Simulation summary

crystal; space group; case; method; result; experimental value
cubic Sc₆Ru₇Al₁₆; Fm-3m; -; r²SCAN; magnetization M 0.00 μB per atom; -
orthorhombic SrPr₂Pt₃; Cmcm; -; r²SCAN+rVV10; formation enthalpy -1.05 eV atom⁻¹; -
ThSbN; I4/mmm; -; r²SCAN+rVV10; "frequency of the lowest Γ-point optical mode -84 cm-1; maximum zone-center phonon frequency without the nonanalytic correction 484 cm-1"; -
Rh2IrPt4Cu2; Immm; wavelength: 633, thickness: 10; GGA-PBEsol; "C* 4; solar absorptance of a flat surface 23 %; visible light transmission (VLT) at 10 nm film thickness 14 %; bandwidth of hyperbolic dispersion 0.00 eV; difference in %R between polarizations (λ = 633 nm) 1 points; volume-normalized absorption cross-section of a small spherical particle in water, averaged over λ = 400–700 nm 10.1 μm² per μm³"; -
rhombohedral MgTi₂O₃; R-3m; temperature: 300; Boltzmann equation in PET-MAD (on a structure that the potential relaxed and DFT didn't); "mean LTC at 300 K (phonon Boltzmann equation, machine-learned force field) 27.30 W/(m K); κL along the highest-κL direction (BTE, MLIP, 300 K) 32.60 W/(m K); LTC in the most thermally resistive direction at 300 K from the phonon Boltzmann equation with MLIP force constants 16.8 W/(m K); κL,max/κL,min at 300 K (MLIP, BTE) 1.93; average isotopically pure lattice thermal conductivity at 300 K (BTE, machine-learning potential) 30.10 W/(m K); mean relative phonon linewidth at 300 K (BTE, machine-learning potential) 0.5 %"; -
rhombohedral MgAl₂Te₄; R-3m; -; r²SCAN; electron effective mass 0.23 m_e; -
trigonal CeCdN₂; P3m1; -; r²SCAN; average volume per atom 16.1 Å³ per atom; -
tetragonal Na₂BaAg₂Se₃; P-4m2; -; r²SCAN+rVV10; average volume per atom 24.5 Å³ per atom; -
rhombohedral InTaF₆; R-3; -; HSE; calculated minimum direct band gap 4.58 eV; -
CsSi4(SeH)3Se7; P1; -; r²SCAN+rVV10; calculated minimum direct band gap 3.04 eV; -
Ta2ReTc; Fm-3m; -; GGA-PBEsol; "electrical resistivity due to phonon scattering at 300 K along the least resistive direction, with spin-orbit interaction 4.65 μΩ-cm; maximum-to-minimum directional resistivity ratio including the spin-orbit interaction 1; Ziman resistivity ρe-ph at T = 77 K with spin-orbit coupling (SOC) 0.60 μΩ-cm; temperature coefficient of the phonon-limited resistivity at 300 K with spin-orbit coupling 0.372 % per K; Drude scattering time τ at 300 K (with SOC) 42.5 fs; Drude plasma frequency ωp from PBEsol with SOC 4.97 eV"; -
rhombohedral Sc₂CO; R-3m; -; HSE; calculated minimum direct band gap 1.98 eV; -
Zn(SeCN)2; P41212; -; r²SCAN; formation enthalpy 0.12 eV atom⁻¹; -
orthorhombic Pd₂Ga; Pnma; -; r²SCAN; "transport spin polarisation Pt (negative for minority spin) 0.0 %; min. plasma freq. over all directions 3.55 eV; maximum plasma frequency over all directions 5.50 eV; resistivity scaling figure of merit ρ0 × λ 13.2 10⁻¹⁶ Ω m²; resistivity times electron mean free path along the axis where the product is smallest 11.0 10⁻¹⁶ Ω m²; ρλ along the worst axis 21.3 10⁻¹⁶ Ω m²"; -
trigonal Ge₃SbTe₄I; P3m1; -; r²SCAN+rVV10; average volume per atom 30.3 Å³ per atom; -
LiMgPtSn; F-43m; -; r²SCAN; formation enthalpy -0.71 eV atom⁻¹; -
HfP2; P4/nmm; -; GGA-PBEsol; average volume per atom 15.9 Å³ per atom; -
trigonal RbBaBeF₅; P3m1; -; r²SCAN; magnetization M 0.00 μB per atom; -
orthorhombic Na₂PdTeSe; Cmc2₁; -; r²SCAN; average volume per atom 24.8 Å³ per atom; -
monoclinic ScAsP₄; P2₁/m; -; r²SCAN with independent particles and G0W0's gap, at long wavelengths; "IPA birefringence Δn(0) in the static limit 0.238; index of refraction n(λ → ∞) at the independent-particle level 3.76"; -
hexagonal magnesium peroxide; P6₃/mmc; -; HSE; magnetization M 0.00 μB per atom; -
tetragonal ZrNb₆; I4/mmm; -; r²SCAN; "ρ 8.22 g/cm^3; energy relative to the most stable decomposition products 39 meV/atom; crystal binding energy relative to isolated atoms 6.29 eV atom⁻¹; density of states at the Fermi level 1.49 per eV per atom"; -
tetragonal SrCu₂O₂; I4₁/amd; -; r²SCAN; "largest principal effective mass of holes 5.21 m_e; vertical energy spacing from the valence band edge to the next band below 0.00 eV; smallest splitting between the lowest and next conduction bands near the conduction band minimum 0.00 eV; minimum splitting between the top two valence bands near the VBM 0.00 eV"; -
HBO2; C2; -; r²SCAN+D4; average volume per atom 6.8 Å³ per atom; HBO2 (P21/c): volume = 8.87 Å³/atom (diffraction)
tetragonal ThSiTe; P4/nmm; -; r²SCAN+rVV10; "bandwidth of hyperbolic dispersion 0.31 eV; C* 7; CIE 1976 lightness (L*) 69; redness (a*) -2; CIELAB b* -6; smallest eigenvalue of the plasma frequency tensor 1.47 eV"; -
monoclinic ScTaO₃F₂; P2₁/c; no spin; r²SCAN; formation enthalpy -3.61 eV atom⁻¹; -
orthorhombic GeAsSe; Pnna; -; r²SCAN, of the electrons alone, at long wavelengths; "optical birefringence 0.398; optical refractive index 2.953"; -
monoclinic potassium cyanamide; C2/m; -; r²SCAN+rVV10; "vertical energy spacing from the valence band edge to the next band below 0.15 eV; smallest splitting between the lowest and next conduction bands near the conduction band minimum 1.18 eV; minimum direct VB1–VB2 splitting near the VBM 0.07 eV"; -
orthorhombic AgMoO₂(AsO₄); Pnma; -; r²SCAN with independent particles and HSE06's gap, at long wavelengths; "IPA birefringence Δn(0) in the static limit 0.189; index of refraction n(λ → ∞) at the independent-particle level 2.05"; -
Sr2PdO3; Immm; -; r²SCAN, averaged at 300 K; average hole effective mass 1.76 m_e; -
orthorhombic potassium tetrabromoaluminate; Pnna; -; r²SCAN; average volume per atom 34.4 Å³ per atom; -
tetragonal CsCuIn₂S₄; I-4m2; -; r²SCAN; average volume per atom 25.4 Å³ per atom; -